{"compound": "rhombohedral lanthanum chromium selenide (LaCr₄Se₈)", "space_group": "R-3m", "system": "FM", "method": "r2SCAN meta-GGA", "density of electronic states g(E) within roughly 0.4 eV on either side of the Fermi level [states/eV per atom]": 0.296, "spin polarisation near the Fermi level [%]": 75.76, "largest local spin magnetic moment μ_spin [μ_B]": 3.116}
{"compound": "orthorhombic Mo-Pt-Co compound Mo₃Pt₃Co₂", "space_group": "Pmm2", "method": "MACE-MPA-0 (machine-learned potential)", "Voigt–Reuss–Hill shear modulus [GPa]": 74.28, "Young's modulus (Voigt–Reuss–Hill average) [GPa]": 202.1, "Poisson's ratio (Voigt–Reuss–Hill average)": 0.360, "isotropic aggregate V_P [km s⁻¹]": 4.886, "transverse acoustic velocity v_T in polycrystalline form [km s⁻¹]": 2.282, "θ_D^el [K]": 314.3}
{"compound": "thortveitite (Sc₂Si₂O₇)", "space_group": "C2/m", "method": "SevenNet-0 (machine-learned potential)", "atomic volume [Å3/atom]": 11.8, "experimental value": "volume = 11.47 Å³/atom (diffraction)"}
{"compound": "tetragonal Fe-Cu compound FeCu₈", "space_group": "I4/mmm", "method": "PBEsol+DMFT", "theoretical energy gap [eV]": 0.00}